ErAuPb (space group F-43m)
functional: r²SCAN
average volume per atom: 25.5 Å3/atom
observed: volume = 25.00 Å³/atom (diffraction)

scandium zirconium silicide Sc8Zr24Si (space group P4/mmm), no spin
functional: r²SCAN
mass per unit volume: 5.54 g/cm^3
E_coh: 5.21 eV/atom
electronic density of states at the Fermi level N(E_F): 1.203 per eV per atom

bismuth aluminum tantalum oxide Bi3AlTa12O36 (space group Cm), (10-1) surface
functional: r²SCAN
surface energy γ: 1.08 J/m²

Sc-Ni-In compound Sc12Ni6In (space group Im-3)
functional: r²SCAN
mass per unit volume: 4.56 g/cm^3
formation energy with respect to competing phases: 13 meV per atom
E_coh: 4.52 eV/atom
electronic density of states at the Fermi level N(E_F): 0.88 per eV per atom